{"compound": "Mg8GeSi3O16", "space_group": "P-4m2", "method": "r2SCAN meta-GGA", "V/N [Å³/atom]": 9.5}
{"compound": "Ti3BO(031)", "space_group": "Pnma", "method": "r2SCAN meta-GGA", "E_surf [J/m^2]": 2.23}
{"compound": "Nb2Mn3Be(10-10)", "space_group": "P63/mmc", "method": "r2SCAN meta-GGA", "E_surf [J/m^2]": 2.44}
{"compound": "chalcopyrite CuAlS2", "space_group": "I-42d", "method": "diffusion Monte Carlo on cohesion (with LDA's fixed nodes)", "atomisation energy per atom calculated with diffusion QMC [eV atom⁻¹]": 4.11}
{"compound": "ScZr2NbFe8(110)", "space_group": "P-4m2", "method": "r2SCAN+rVV10", "E_surf [J/m^2]": 2.78}
{"compound": "CoPt3", "space_group": "P63/mmc", "method": "r2SCAN meta-GGA", "V/N [Å³/atom]": 14.5, "measured": "CoPt3 (Pm-3m): volume = 14.06 Å³/atom (diffraction)"}
{"compound": "Hf2SnW2Se10", "space_group": "P312", "system": "no spin", "method": "r2SCAN+rVV10", "V/N [Å³/atom]": 24.6}
{"compound": "lanthanum(III) oxide (La2O3)", "space_group": "Pbcn", "method": "the RPA on formation and cohesion (on r2SCAN's orbitals)", "formation energy from exact exchange plus RPA correlation (EXX+RPA) [eV atom⁻¹]": -3.54, "measured": "La2O3 (hexagonal, P-3m1): formation enthalpy = -428.7 kcal/mol (298.15 K)"}
{"compound": "TbTiVN4", "space_group": "Cmc21", "method": "r2SCAN meta-GGA", "enthalpy of formation [eV atom⁻¹]": -1.44}
{"compound": "BaMg2Te3", "space_group": "Cmcm", "method": "r2SCAN+rVV10", "ρ_calc [g/cm³]": 4.97, "decomposition energy ΔE_d (compound minus competing phases) [meV/atom]": 40, "cohesive energy [eV atom⁻¹]": 3.58}
{"compound": "ScZrPS6", "space_group": "C2/c", "method": "r2SCAN+rVV10", "K_0 [GPa]": 18}
{"compound": "CrSi2O5", "space_group": "C2/m", "method": "r2SCAN linear response", "spin-wave velocity (linear response) [km/s]": 65.5}
{"compound": "Fe4Ni2Pt", "space_group": "P4/mmm", "method": "r2SCAN meta-GGA", "enthalpy of formation [eV atom⁻¹]": -0.14}
{"compound": "Ni2GaAlS5", "space_group": "R3m", "method": "r2SCAN+rVV10", "V/N [Å³/atom]": 17.5}
{"compound": "MnAl2", "space_group": "P4/nmm", "method": "r2SCAN meta-GGA", "enthalpy of formation [eV atom⁻¹]": -0.26}
{"compound": "MnFe2O4", "space_group": "P3m1", "method": "r2SCAN+U+rVV10", "energy gain of the most stable spin configuration, collinear or otherwise, over ferromagnetic alignment [meV per magnetic atom]": 227}
{"compound": "CoTiN2(01-13)", "space_group": "P3m1", "method": "r2SCAN meta-GGA", "E_surf [J/m^2]": 1.52}
{"compound": "MnScThO5", "space_group": "C2/m", "method": "PET-OMat, harmonic, on a structure that the potential relaxed and DFT didn't", "lowest zone-center optical phonon frequency (MLIP, imaginary shown as negative) [cm-1]": 44, "highest zone-centre mode wavenumber from an ML force field neglecting LO/TO splitting [cm-1]": 699, "lowest phonon frequency at cell-doubling wavevectors from a machine-learning potential (negative if imaginary) [cm-1]": 19, "largest imaginary phonon frequency from a machine-learning potential (given as negative, 0 if none) [cm-1]": 0, "phonon ω_max (MLIP) [cm-1]": 715, "average phonon frequency from a machine-learning interatomic potential [cm-1]": 330}
{"compound": "YZn11", "space_group": "Pm-3m", "method": "DFT (PBEsol)", "V/N [Å³/atom]": 15.2}
{"compound": "Cs2NiAs2(350)", "space_group": "Cmcm", "system": "no spin", "method": "r2SCAN meta-GGA", "remark": "perhaps lowered by a distortion", "E_surf [J/m^2]": 0.34}
{"compound": "Cr2ZnN", "space_group": "P63/mmc", "system": "double counting: following, bands: r2scan, kelvin: 600", "method": "r2SCAN+DMFT at 600 K, paramagnetic", "DMFT gap in the paramagnetic phase [eV]": 0.0, "long-time local moment from DMFT [μB]": 1.40, "DMFT instantaneous local magnetic moment [μB]": 2.46}
{"compound": "Rb2CrSe2", "space_group": "Immm", "method": "r2SCAN+rVV10", "net magnetization [μ_B/atom]": 0.00}
{"compound": "Sc4ZrN2", "space_group": "C2/m", "method": "r2SCAN meta-GGA", "highest magnetic moment on any atom [μB]": 0.33, "min(E_non-FM) − E_FM [meV per magnetic atom]": -6}
{"compound": "Be6C2O3", "space_group": "R-3c", "method": "diffusion Monte Carlo on cohesion (with LDA's fixed nodes, against r2SCAN)", "diffusion Monte Carlo correction to the cohesive energy [eV atom⁻¹]": -0.22}